Calculated properties

GGA-PBEsol gives rhombohedral Zn3Al2O6 in R3m, no. 160 a V/N of 11 Å3/atom.
GGA-PBEsol predicts that Ge5Si3 in P3m1 has a V/N of 22 Å3/atom.
AM05 gives cubic mercury telluride (HgTe) in F-43m, no. 216 a V/N of 35 Å3/atom. Measurements on HgTe (F-43m) find a volume of 33.50 Å³/atom (diffraction).
GGA-PBEsol gives orthorhombic FeNiB2 in Pmc2_1, no. 26 a V/N of 8 Å3/atom.
LDA gives CsCl-type RuNb a V/N of 15 Å3/atom. Measurements on RuNb (Pm-3m) find a volume of 16.14 Å³/atom (diffraction).
PET-OMat-S (machine-learned potential) gives Pb3Si5C4 in P3m1 a V/N of 18 Å3/atom.
r²SCAN predicts that B2 LuAu has a V/N of 22 Å3/atom. Experiment gives LuAu (Pm-3m) a volume of 21.35 Å³/atom (diffraction).
GGA-PBE gives HfZrTi2O8 in Pmmm (-1% biaxial strain in the (001) plane) a V/N of 12 Å3/atom.
GGA-PBE predicts that monoclinic TiVO4 in Cm, no. 8 (+2% uniaxial strain along [010]) has a V/N of 12 Å3/atom.
PET-MAD-S 1.6 (machine-learned potential) predicts that Cd2Hg5Te7 in R3m has a V/N of 35 Å3/atom.
GGA-PBE predicts that cubic germanium telluride has a V/N of 28 Å3/atom. When it is measured, the volume is 26.81 Å³/atom (diffraction).
MACE-MPA-0 (machine-learned potential) predicts that LaScO3 in P3m1 has a V/N of 14 Å3/atom. Experiment gives LaScO3 (Pnma) a volume of 13.31 Å³/atom (diffraction).
PET-MAD-S 1.6 (machine-learned potential) gives BaZnF4 in Cmc21 a V/N of 15 Å3/atom. In experiments on it, the volume is 14.93 Å³/atom (290 K, diffraction).
PET-OMat-S (machine-learned potential) predicts that ZnSiO3 in Ibam (-1.2% uniaxial strain along [001]) has a V/N of 14 Å3/atom. As measured, unstrained ZnSiO3 (C2/c) has a volume of 11.05 Å³/atom (diffraction).
GGA-PBE predicts that tetragonal TaVO5 in I4mm, no. 107 has a V/N of 17 Å3/atom. Experimentally, TaVO5 (Pnma) has a volume of 16.19 Å³/atom (diffraction).
SevenNet-0 (machine-learned potential) predicts that Zn2Hg2SeTe3 in Pm has a V/N of 32 Å3/atom.